DFT results

| Formula | Space group | System | Method | Result | expt. |
|---|---|---|---|---|---|
| Se | R-3, rhombohedral | - | PBEsol+D3(BJ) | energy relative to the P3121 structure 43.24 meV/atom | - |
| PbGe2Br6 | C2/m | - | HSE06 | theoretical band gap 2.99 eV | - |
| Hg3In3As2PSe3 | Cm, monoclinic | - | r2SCAN | volume 28.5 Å³/atom | - |
| Ti4Ir | I4/m, tetragonal | - | MACE-MPA-0 (machine-learned potential) | lowest optical phonon at the zone centre (negative if imaginary) 119.6 cm⁻¹ | - |
| Mo3TiC2Sn2 | P3m1 | on the lattice of Nb3TiC2Sn2 | PBEsol | theoretical band gap 0.00 eV | - |
| ThNI | P4/nmm | - | HSE06+D3(BJ) | theoretical smallest direct gap 3.546 eV | - |
| Ti2NiAl8 | P4/mmm, tetragonal | - | MACE-MPA-0 (machine-learned potential) | lowest optical phonon at the zone centre (negative if imaginary) 124.5 cm⁻¹ | - |
| InGaAlN3 | Cm | +1.6% biaxial strain in the (010) plane, other dimensions held | r2SCAN | mean distance to the nearest neighbour 1.963 Å; shortest distance from Al to its first shell of neighbours 1.903 Å; longest distance from Al to its first shell of neighbours 1.934 Å | - |
| CsVN2 | Fd-3m | - | LDA | theoretical band gap 0.55 eV | - |
| TiIrPt | P63/mmc | - | PET-OMAD-S (machine-learned potential) | volume 14.7 Å³/atom | - |
| Ta2VNi | P4/mmm, tetragonal | - | PBEsol | lowest optical phonon at the zone centre (negative if imaginary) 102.0 cm⁻¹ | - |
| lithium niobite (LiNbO2) | - | -1% uniaxial deformation along [11-20] | r²SCAN+D3(BJ)-ATM | volume 9.4 Å³/atom | unstrained LiNbO2 (P63/mmc): volume 9.66 Å³/atom (diffraction) |
| Ta8MnMo | P-1, triclinic | - | PET-OMat-S (machine-learned potential) | volume 17.3 Å³/atom | - |
| RuSn | Pm-3m, cubic | - | rev-vdW-DF2 | volume 17.4 Å³/atom | - |
| La6P4SeS | C2/m, monoclinic | - | SevenNet-0 (machine-learned potential) | volume 27.6 Å³/atom | - |
| Ni5Al3 | Cmmm, orthorhombic | +3% biaxial (010) strain at constant perpendicular cell length | PBEsol | density of states within about 0.2 eV of the Fermi level 0.504 states/eV per atom; energy relative to the unstrained cell 24.22 meV/atom; mean in-plane stress, positive in tension 10.57 GPa | - |